DFT-PBEsol predicts that the neutral germanium vacancy in C11b MoGe2 (27-atom cell) has an average DOS within approximately ±0.4 eV of the Fermi level of 0.438 states/eV per atom.
r2SCAN+D3(BJ) gives neutral platinum on the zirconium site (site 1 of 3) in monoclinic Zr3PtS4Te4 (Pm) (24-atom cell) an average DOS within approximately ±0.4 eV of the Fermi level of 0.173 states/eV per atom.
r2SCAN+rVV10 gives EuFe2As2 (I4/mmm) an average DOS within approximately ±0.4 eV of the Fermi level of 1.346 states/eV per atom, a spin polarisation of the electronic states near the Fermi level of 36.03 % and a largest atomic spin magnetic moment of 6.728 Bohr magnetons. Experimentally, it has an ordered moment of 6.8 μB (for Eu, in the orthorhombic phase that it takes on cooling).
DFT-PBEsol predicts that monoclinic SnC3Si8 (Cm) has an average DOS within approximately ±0.4 eV of the Fermi level of 0.151 states/eV per atom.
DFT-PBE predicts that neutral silver on the gold site in rhombohedral AuAg (R-3m) (32-atom cell) (remark: doubtful) has an average DOS within approximately ±0.4 eV of the Fermi level of 0.282 states/eV per atom.
AM05 predicts that Si substituting for In in HgIn (R-3m) (under +2.4% of biaxial strain in the (0001) plane, 4% Si) has an average DOS within approximately ±0.4 eV of the Fermi level of 0.384 states/eV per atom.
DFT-PBE predicts that cubic Ge7C (P-43m) has an average DOS within approximately ±0.4 eV of the Fermi level of 0.131 states/eV per atom, a GH of 47.11 GPa, a VRH-averaged elastic modulus E of 116.5 GPa, a highest phonon frequency at q = 0 for the cell used in the calculation of 477.8 1/cm, an alloy formation energy referenced to the Fd-3m phases of germanium and carbon of 304.6 meV per atom and a ν_VRH of 0.237.
DFT-PBE gives the neutral nitrogen self-interstitial in cubic Hf4CN3 (Pm-3m) (32-atom cell) an average DOS within approximately ±0.4 eV of the Fermi level of 0.260 states/eV per atom.
DFT (r2SCAN) predicts that Zn substituting for In (next to 1 Au, 10 Co and 3 In) in Co7AuIn4 (P2/m) (1 in 8) has an average DOS within approximately ±0.4 eV of the Fermi level of 0.645 states/eV per atom, a spin polarisation of the electronic states near the Fermi level of -52.16 %, a net spin magnetization integrated over the cell of 22.09 Bohr magnetons and a largest atomic spin magnetic moment of 2.189 Bohr magnetons.
r2SCAN+D3(BJ) predicts that the neutral carbon vacancy in trigonal Ta2CN (P3m1) (36-atom cell) has an average DOS within approximately ±0.4 eV of the Fermi level of 0.443 states/eV per atom.
PW91 gives tetragonal Ba2Mg4PbSb3 (P-4m2) an average DOS within approximately ±0.4 eV of the Fermi level of 0.374 states/eV per atom.
DFT (r2SCAN) predicts that a phosphorus atom occupying a carbon lattice site (next to 3 Si and 1 Ta) in hexagonal TaSiC2 (P63mc) (1 in 16) has an average DOS within approximately ±0.4 eV of the Fermi level of 0.309 states/eV per atom.
DFT (LDA) predicts that trigonal TiSnS3Te (P3m1) has an average DOS within approximately ±0.4 eV of the Fermi level of 0.227 states/eV per atom.
DFT (LDA) gives a neutral Cu vacancy (4-fold site) in covellite CuS (P63/mmc) (36-atom cell) an average DOS within approximately ±0.4 eV of the Fermi level of 0.375 states/eV per atom.
DFT-PBEsol predicts that an aluminum atom occupying a silicon lattice site (site 2 of 6) in rhombohedral SnGeSi3 (R3m) (1 in 18) (remark: doubtful: it relaxed to a cell whose proportions differ from the given one's by over 8%) has an average DOS within approximately ±0.4 eV of the Fermi level of 0.104 states/eV per atom.
DFT-PBEsol predicts that Fe3Pt4Ni5 (P2/m) has an average DOS within approximately ±0.4 eV of the Fermi level of 0.936 states/eV per atom, a spin polarisation of the electronic states near the Fermi level of -48.03 % and a largest atomic spin magnetic moment of 3.043 Bohr magnetons.
AM05 predicts that a lanthanum atom occupying a barium lattice site in hexagonal Ba3N (P63/mcm) (1 in 18) has an average DOS within approximately ±0.4 eV of the Fermi level of 0.929 states/eV per atom.
DFT-PBE gives orthorhombic Ge2ScSb3Se4Te4 (C222) an average DOS within approximately ±0.4 eV of the Fermi level of 0.287 states/eV per atom.
DFT (r2SCAN) predicts that the neutral lanthanum vacancy (next to 2 Au, 8 Pt and 8 Si) in monoclinic La2Pt3AuSi4 (C2) (30-atom cell) has an average DOS within approximately ±0.4 eV of the Fermi level of 0.385 states/eV per atom.
rSCAN predicts that a cadmium atom occupying a copper lattice site in hexagonal CaCuP (P63/mmc) (25% Cd) has an average DOS within approximately ±0.4 eV of the Fermi level of 0.204 states/eV per atom.
vdW-DF-cx gives the neutral aluminum vacancy (site 5 of 5) in monoclinic Ti2NbAl9 (C2/m) (36-atom cell) an average DOS within approximately ±0.4 eV of the Fermi level of 0.453 states/eV per atom.
DFT-PBEsol predicts that rhombohedral InAlPSb (R3m) has an average DOS within approximately ±0.4 eV of the Fermi level of 0.106 states/eV per atom.
DFT (r2SCAN) predicts that Bi substituting for Sb in Ag3Pb3AuSb (Pmm2) (1 in 4) has an average DOS within approximately ±0.4 eV of the Fermi level of 0.374 states/eV per atom.
rev-vdW-DF2 gives a neutral boron interstitial defect in cubic InC (Fm-3m) (32-atom cell) an average DOS within approximately ±0.4 eV of the Fermi level of 0.489 states/eV per atom.
vdW-DF-cx gives a molybdenum atom occupying a zirconium lattice site in monoclinic ZrTi2N3 (C2/m) (1 in 5) an average DOS within approximately ±0.4 eV of the Fermi level of 0.418 states/eV per atom.
r2SCAN+SOC predicts that a tellurium atom occupying a selenium lattice site in 1T-PtSe2 (P-3m1) (1 in 18) has an average DOS within approximately ±0.4 eV of the Fermi level of 0.228 states/eV per atom.
DFT-PBEsol gives the neutral titanium vacancy (next to 6 N) in triclinic Ti6CN5 (P-1) (24-atom cell) an average DOS within approximately ±0.4 eV of the Fermi level of 0.304 states/eV per atom.
DFT (LDA) predicts that hexagonal HfZrN2 (P-6m2) (under -1.2% of biaxial strain in the (0001) plane) has an average DOS within approximately ±0.4 eV of the Fermi level of 0.247 states/eV per atom.
revTPSS gives HfWO4 (Pc) an average DOS within approximately ±0.4 eV of the Fermi level of 0.355 states/eV per atom.
DFT-PBE gives monoclinic Ba2SrCo3O6 (C2) an average DOS within approximately ±0.4 eV of the Fermi level of 0.556 states/eV per atom, a spin polarisation of the electronic states near the Fermi level of -69.55 % and a largest atomic spin magnetic moment of 2.393 Bohr magnetons.
DFT (r2SCAN) predicts that MnP-type PdGe (Pnma) has an average DOS within approximately ±0.4 eV of the Fermi level of 0.274 states/eV per atom.
DFT (r2SCAN) gives the neutral hafnium vacancy in monoclinic HfTa2NbC4 (C2/m) (32-atom cell) an average DOS within approximately ±0.4 eV of the Fermi level of 0.247 states/eV per atom.